Task: estimate the GGA-PBE result for cinnabar-type mercury telluride (+0.5% (0001) biaxial strain).
Answer: atomic volume 34.1 Å^3/atom
Experiment gives unstrained HgTe (F-43m) a volume of 33.50 Å³/atom (diffraction).

Task: estimate the MACE-MPA-0 (machine-learned potential) result for MgCd₂Zn₂Te₅ (R3m).
Answer: bulk modulus K 38 GPa

Task: estimate the HSE06@PBE result for PbSnOF₂ (Pmmn).
Answer: calculated energy gap 2.92 eV

Q: What does PET-OMAD-S (machine-learned potential) give for K₂SnGeCl₆ (P4/mmm) (at 4 GPa)?
A: The atomic volume is 26.8 Å^3/atom.

Q: What does r²SCAN give for Zr₃Cu (Pm3̄m) (-1.5% [111] uniaxial strain, lateral dimensions fixed)?
A: The DOS within ~0.2 eV of EF is 1.194 states/eV per atom, the avg. Fermi velocity vF is 2.885 10⁵ m/s, the strain energy is 1.993 meV per atom and the σ_uniaxial (tensile > 0) is -2.093 GPa.

Task: estimate the r²SCAN result for Ba₂PVO₆ (P4/mmm).
Answer: magnetization M 0.18 Bohr magnetons per atom

Task: estimate the MACE-MPA-0 (machine-learned potential) result for Cd₂HgSeTe₂ (I4̄m2).
Answer: bulk modulus K 35 GPa

Q: What does PBE0@PBE give for SnSi₂O₆ (C2) (at 16 GPa)?
A: The calculated energy gap is 5.77 eV.

Q: What does r²SCAN give for MoC₂ (P6₃/mmc)?
A: The calculated energy gap is 0.00 eV.

Q: What does LDA give for ordered W₀.₂₅Mo₀.₇₅Te₂ (Pmm2)?
A: The calculated energy gap is 0.72 eV.

Task: estimate the PET-OMAD-S (machine-learned potential) result for TiWCu6 (Pmm2) (remark: without LO-TO splitting).
Answer: maximum zone-center phonon frequency (no LO-TO splitting) 271 cm^-1

Q: What does SevenNet-0 (machine-learned potential) give for MnFe₂Co (C2/m) (uniaxially strained by -3.6% along [100]) (remark: doubtful: it relaxed to a cell whose proportions differ from the given one's by over 8%)?
A: The atomic volume is 10.7 Å^3/atom.